1. ZrNbCu2Si4 [P4mm]: GGA-PBEsol lowest ω<sub>opt</sub>(Γ) (< 0 if imaginary) 143.5 1/cm, ab-plane electron-phonon resistivity at 300 K 15.78 μΩ·cm, e-ph resistivity at 300 K (I ∥ c) 63.34 μΩ·cm, EPC constant λ 0.180, electron mean free path λ (300 K) 16.26 nm
2. Ga<sub>6</sub>Se<sub>5</sub>S [P3m1]: PET-OMAD-S+D3(BJ) (machine-learned potential) lowest ω<sub>opt</sub>(Γ) (< 0 if imaginary) 20.71 1/cm
3. AgCs<sub>2</sub>Cl [Cmcm]: GGA-PBEsol (remark: without LO-TO splitting) maximum zone-center phonon frequency (no LO-TO splitting) 136 1/cm
4. Sn<sub>2</sub>ZrHfSe<sub>4</sub>Te<sub>4</sub> [C2/m]: r2SCAN+D3(BJ) ΔE<sub>f</sub> -0.73 eV atom⁻¹
5. Ir2Rh2Cu [Cm], at 10 GPa: PET-OMAD-S (machine-learned potential) cell volume per atom 12.9 A^3/atom
6. YRbS<sub>2</sub> [R-3m], 0.5 GPa: PET-OMAD-S (machine-learned potential) cell volume per atom 26.1 A^3/atom; vs experiment: YRbS2 (R-3m) at ambient pressure: volume 26.95 Å³/atom (302 K, diffraction)
7. Ti4AlC2Se [P-6m2], on the lattice of Ti4GaC2Se: GGA-PBEsol ab-plane electron-phonon resistivity at 300 K 13.04 μΩ·cm, e-ph resistivity at 300 K (I ∥ c) 28.12 μΩ·cm, EPC constant λ 0.126, electron mean free path λ (300 K) 16.78 nm
8. AlScYN<sub>3</sub> [P3m1]: N12 lowest ω<sub>opt</sub>(Γ) (< 0 if imaginary) 143.9 1/cm
9. Ag<sub>4</sub>Li<sub>4</sub>SeS<sub>3</sub> [Cm]: HSE computed band-gap energy 1.83 eV
10. MoPAs [Cmc2<sub>1</sub>], biaxially strained by -2.25% in the (001) plane, cell otherwise fixed: HSE D(E) averaged from about 0.2 eV below to about 0.2 eV above E<sub>F</sub> 0.100 states/eV per atom, energy relative to the unstrained structure 22.82 meV/atom, mean in-plane normal stress in the tension-positive convention -11.13 GPa
11. Ag3Pt4Zn [I4/mmm], on the lattice of Mg3Pt4Zn: r²SCAN computed band-gap energy 0.00 eV
12. WV2 [Fd-3m]: HSE lowest ω<sub>opt</sub>(Γ) (< 0 if imaginary) 156.6 1/cm
13. Ra2ZnTeO6 [Fm-3m]: DFT-LDA (remark: doubtful) hole effective mass (harmonic mean over directions) 1.652 m₀
14. C<sub>2</sub>H<sub>3</sub>AgClN [P2<sub>1</sub>/m], 4.5 GPa: rVV10 lowest ω<sub>opt</sub>(Γ) (< 0 if imaginary) 37.35 1/cm
15. CuTa [P4/nmm]: PET-OMat-S (machine-learned potential) cell volume per atom 15.3 A^3/atom
16. KCdCl2Br [P4/mmm]: HSE cell volume per atom 30.1 A^3/atom